Calculated properties

Formula; Symmetry; Case; measured; Method; Remark; Result
Ca3Mg; Pm-3m; -; -; DFT (PBEsol); -; density of states within about 0.2 eV of the Fermi level 1.231 states/eV per atom
ordered Cs0.5Rb0.5InO2; I-4; -; -; r2SCAN meta-GGA; -; "density 5.261 g/cm³; mean distance to the nearest neighbour 2.280 Å; lattice constant a 6.251 Å; lattice constant c 8.272 Å; mean distance from In to its 4 nearest neighbours 2.060 Å"
Au2HgSiS2Se2; C2; -; -; PBEsol+D3(BJ); doubtful; electron effective mass 0.56 m_e
Mg2Mn3O8; P63mc; -; -; BEEF-vdW; -; magnetic moment 0.69 μB/atom
Hf2Ge; I4/mcm; -; resistivity = 40 μΩ cm (polycrystal, 293 K, four-probe); r2SCAN meta-GGA; -; "resistivity from phonons at 300 K (in the basal plane) 35.41 μΩ cm; resistivity from phonons at 300 K (along c) 13.43 μΩ cm; electron-phonon coupling constant λ 0.290; electrons' mean free path at 300 K 9.464 nm"
Mo2Si; I4/mcm; +3.6% shear strain between [100] and [001]; -; HSE06 hybrid DFT; -; computed band gap 0.00 eV
Pt2Au3; R-3m; +2% biaxial strain in the (0001) plane, other dimensions held; -; EAM (force field); -; "energy relative to the unstrained cell 13.31 meV/atom; mean in-plane stress, positive in tension 5.632 GPa"
PtNiSi; P4/nmm; -; -; mBEEF; -; density of states within about 0.4 eV of the Fermi level 0.160 states/eV per atom